| Crystal | Space group | Case | Functional | Remark | Result | measured |
|---|---|---|---|---|---|---|
| palmierite-type Mo2PbK2O8 | - | using the Tl2PbMo2O8 cell parameters | HSE06 | - | computed smallest direct gap 4.698 eV | - |
| Hf2PbSrO6 | Imm2 | +1.5% (100) biaxial strain, out-of-plane dimension fixed | HSE06 | - | computed smallest direct gap 5.061 eV; median energy of the optical transitions 8.806 eV; energy relative to the unstrained cell 6.810 meV/atom; mean in-plane stress, positive in tension 5.297 GPa | - |
| Ga2Ir2Mg | P4/mbm | at a pressure of 1.5 GPa | PBEsol | - | volume 15.0 Å³ per atom | - |
| VNbBr6 | Fm-3m | at a pressure of 2 GPa | vdW-DF | - | magnetic moment 0.25 μB per atom | - |
| Ca3FeNb2O9 | P-3m1 | at 3 GPa | SevenNet-0 (machine-learned potential) | - | volume 12.8 Å³ per atom | - |
| Co3Ir3W2 | P-6m2 | - | MS2 | - | magnetic moment 0.47 μB per atom | - |
| γ′-Ni3Al | Pm-3m | - | r2SCAN | - | magnetic moment 0.22 μB per atom | net moment = 0.0563 μB/atom (at a low temperature) |
| Al6Zn4TiHf | I-42m | - | r2SCAN+D3(BJ)-ATM | - | volume 16.5 Å³ per atom | - |
| In2TlCsICl3 | P1 | 45% unlike-species pairs, P1 ordering | PET-MAD-S 1.6 (machine-learned potential) | - | shear modulus (Hill average) 4.54 GPa; Young's modulus (Hill average) 11.80 GPa; highest zone-centre vibration of the computed cell 180.4 cm⁻¹; energy relative to the Pm order -25.77 meV/atom; Poisson's ratio (Hill average) 0.301; longitudinal speed of sound in a polycrystal 1.873 km/s | - |
| Sn2InAu8 | C2/m | -2.25% (001) biaxial strain, out-of-plane dimension fixed | PBEsol | - | computed band gap 0.00 eV | - |
| V3NbNi2 | P4/mmm | - | r2SCAN | without LO-TO splitting | highest zone-center phonon 250 cm⁻¹ | - |
| Ti2Cu3 | P4/nmm | - | BLYP | - | density of states within about 0.2 eV of the Fermi level 0.496 states/eV per atom; spin polarisation near the Fermi level -5.61 %; largest spin moment on one atom 0.280 μB | - |
| PbY2 | P4/nmm | using the Y2Sb cell parameters | SCAN | - | density of states within about 0.2 eV of the Fermi level 0.533 states/eV per atom | - |
| RuTlAgF6 | F-43m | - | SOGGA11 | - | spin polarisation near the Fermi level -100 %; largest spin moment on one atom 1.483 μB | - |
| Cu7Ge | Fm-3m | - | rMS-RPBEl | - | volume 11.9 Å³ per atom | - |
| In4CuAg3Te8 | P-4 | - | LDA | doubtful: it includes the strain energy of another functional's geometry | formation energy -0.19 eV per atom | - |